Calculated properties

compound & symmetry & case & method & computed bandgap [eV] & expt. \\
\hline
Y3O4I & P4/mmm & - & PBEsol & 1.7 & - \\
CsSrI3 & Cmcm & - & HSE06 & 4.9 & - \\
Ca2SiAl & Cmcm & on the lattice of Ca2GaAl & HSE12s & 0.0 & - \\
InZn2 & C2/m & - & HSE06 & 0.0 & - \\
GeAsSe & Pnna & - & DD-PBE0 & 2.1 & - \\
Mg2Sb2O7 & C2/m & - & HSE06 & 4.2 & - \\
Ta5Rh & P4/mmm & +2% biaxial strain in the (001) plane & LDA & 0.0 & - \\
CsLaTe2 & R3m & -2.4% uniaxial strain along [11-20] & SCAN & 1.9 & - \\
Rb2LiBi & Cmcm & -1% biaxial strain in the (001) plane & vdW-DF-C09 & 0.4 & - \\
CuYGe & P6_3mc & - & HSE06 & 0.0 & - \\
Sn4GeSi3 & R3m & +4.5% shear strain between [1-100] and [0001] & SCAN+rVV10 & 0.0 & - \\
HfZrCo2Zn & Imm2 & +1.5% uniaxial strain along [010] & HSE12s & 0.0 & - \\
Sc3Ni6ZnIn2 & Immm & - & HISS & 0.0 & - \\
Ti3V3C5N & P4/mmm & - & optB88-vdW & 0.0 & - \\
Cs5F4I & C2/m & - & DD-r²SCANH & 6.3 & - \\
Cs2TiSe3 & Cmcm & +2% biaxial strain in the (010) plane, other dimensions held & HSE06 & 2.0 & - \\
HgMg3STe3 & P3m1 & - & HSE12 & 1.6 & - \\
AuInSb & R-3m & - & PBEsol & 0.0 & - \\
Ag6Zn & C2/m & - & LDA & 0.0 & - \\
Ba2P & Fm-3m & - & AM05 & 0.0 & - \\
TaTe4 & P4/mcc & +2.25% shear strain between [110] and [001] & r²SCAN+D3(BJ)-ATM & 0.0 & unstrained TaTe4 (P4/mcc): band gap = 0 eV (metallic, no gap) \\
Fr2KYI6 & Fm-3m & - & HISS & 4.8 & - \\
CaPdRhP2 & I-4m2 & - & PBEsol & 0.0 & - \\
Ba2LaNbO6 & C2/m & -1% uniaxial strain along [010] & HSE06 & 4.6 & - \\